ferroelectric lithium metatantalate in R3c, Si substituting for O, 1 out of 24 by HSE06 → calculated max. energy gap near E<sub>F</sub> 2.996 eV, calculated highest occupied to lowest unoccupied eigenvalue gap 1.198 eV; vs experiment: undoped LiTaO3 (R3c): band gap 4.71 eV (UV absorption edge)
Zn<sub>2</sub>MgSe<sub>3</sub> in I-4m2, neutral interstitial Cu atom, 30-site supercell, all Δμ = 0 relative to the elemental phases by r2SCAN → ΔE<sub>f</sub> 2.73 eV
SrNiIn4 in Cmcm by HSE06 → density of states within about 0.4 eV of the Fermi energy 0.335 states/eV per atom
Pt6Ag5 in C2/m, (100) surface, 22.1 Å film by PBEsol → density of states within about 0.2 eV of the Fermi energy 0.750 states/eV per atom
GaYGe(11-20) surface in P3m1, 4.1 Å thick film by r2SCAN (remark: doubtful: the cells may differ in a second way, such as a distortion that only some of them made, so their differences needn't come from the stated change) → surface energy per unit area 1.04 J m-2
Cu2ZnSiS4 in Pc, Te substituting for S (site 2 of 4), 1 in 16 by HSE06 → unit cell dimension a 6.193 Å, b-axis lattice constant 6.466 Å, unit-cell edge length c 9.760 Å, mean dopant-site bond length (CN = 4) 2.541 Å, relative change in volume per atom 2.603 %
BaZnAl3 in I4mm, neutral Zn vacancy, 45-atom cell by HSE03 → density of states within about 0.4 eV of the Fermi energy 0.328 states/eV per atom
RuMoNb<sub>2</sub> in P4/mmm, neutral antisite Mo on the Ru sublattice, 32-site supercell, all Δμ = 0 relative to the elemental phases by vdW-DF3-opt1 (remark: doubtful: it includes the strain energy of another functional's geometry) → ΔE<sub>f</sub> 0.16 eV
V<sub>2</sub>TaTiGe<sub>2</sub> in P4mm, Pb substituting for Ta, 1 out of 4 by LDA (remark: doubtful: it includes the strain energy of another functional's geometry) → substitutional energy 4.05 eV
CoNbP in Pnma by PBEsol → density of states within about 0.4 eV of the Fermi energy 0.712 states/eV per atom
AlMg<sub>2</sub>Ca<sub>3</sub>(1 1 0) surface in P4/mmm, 5.4 Å thick film by r2SCAN → vacuum work function 2.96 eV
In<sub>4</sub>Se<sub>3</sub>S<sub>2</sub> in C2/m, Sb substituting for Se (5-fold site), dopant: Sb, 16.7% by r2SCAN+SOC → density of states within about 0.4 eV of the Fermi energy 0.222 states/eV per atom
Cr<sub>2</sub>MnO<sub>8</sub> in P-3, freestanding sheet, layer number N = 1 by r2SCAN → VBM depth below vacuum 9.03 eV
GaZnScO<sub>4</sub> in R3m, F substituting for O (next to 3 Sc and 1 Zn), 1 out of 16 by PBEsol → substitutional energy 0.60 eV
Pd<sub>2</sub>RhFe<sub>3</sub>(1 0 0) surface in Cmmm, 5.7 Å thick film by r2SCAN → vacuum work function 4.63 eV
Pt11Al5 in P2/m by HSE06 → density of states within about 0.4 eV of the Fermi energy 0.287 states/eV per atom
Nb<sub>2</sub>La<sub>2</sub>O<sub>5</sub>S<sub>2</sub> in I4/mmm, neutral Nb monovacancy, 33-site supercell by PBEsol+DMFT → largest long-lived d-shell local moment in the paramagnetic state 0.132 Bohr magnetons, highest instantaneous on-site magnetic moment of the d electrons 1.423 Bohr magnetons
Al<sub>4</sub>N<sub>2</sub>PSb in Amm2 by PET-OMat-S (machine-learned potential) → average volume per atom 16.5 Å³ per atom
Ga<sub>2</sub>In<sub>2</sub>Se<sub>5</sub>Te in Cm by rVV10 → average volume per atom 28.2 Å³ per atom
luzonite (Cu<sub>3</sub>AsS<sub>4</sub>) by r2SCAN+rVV10 → density of states within about 0.4 eV of the Fermi energy 0.170 states/eV per atom
InCu<sub>4</sub>Gd in F-43m, neutral Gd monovacancy, 24-site supercell by LDA → calculated highest occupied to lowest unoccupied eigenvalue gap 0.000 eV
Pd2AuZn3 in P4/mmm by AM05 → density of states within about 0.4 eV of the Fermi energy 0.303 states/eV per atom
Al<sub>4</sub>RhRu<sub>3</sub> in P4/mmm by HISS (remark: doubtful) → density of states within about 0.4 eV of the Fermi energy 0.398 states/eV per atom
Fe<sub>9</sub>Ge(0 1 0) surface in C2/m, 4.0 Å thick film by HSE12s → density of states within about 0.2 eV of the Fermi energy 0.258 states/eV per atom, spin polarization near the Fermi level 5.25 %, maximum site-projected spin moment 3.397 Bohr magnetons